{"compound": "V4O7", "space_group": "P-1", "method": "PBE0", "μ_spin(V) [μB]": 1.48}
{"compound": "SnVRh2", "space_group": "I4/mmm", "method": "HSEsol", "μ_spin(V) [μB]": 1.99}
{"compound": "lacunar spinel V4GaS8", "space_group": "F-43m", "method": "MS2", "μ_spin(V) [μB]": 1.50, "expt.": "V4GaS8 (R3m): ordered moment 0.3 μB (for V, the larger of two sites' moments, at 1.5 K, by neutron diffraction, on a powder)"}
{"compound": "KV4O10", "space_group": "Cmcm", "method": "HSE06", "μ_spin(V) [μB]": 0.39}
{"compound": "Co3V", "space_group": "P6_3/mmc", "method": "optB86b-vdW", "μ_spin(V) [μB]": 0.00, "μ_spin(Co) [μB]": 0.00}
{"compound": "1T-VSe2", "space_group": "P-3m1", "method": "PBE", "μ_spin(V) [μB]": 0.58}
{"compound": "VCl3 (vanadium trichloride)", "space_group": "R-3", "method": "HSEsol", "μ_spin(V) [μB]": 1.73}
{"compound": "V2CAs MAX phase", "method": "RPBE", "μ_spin(V) [μB]": 0.00}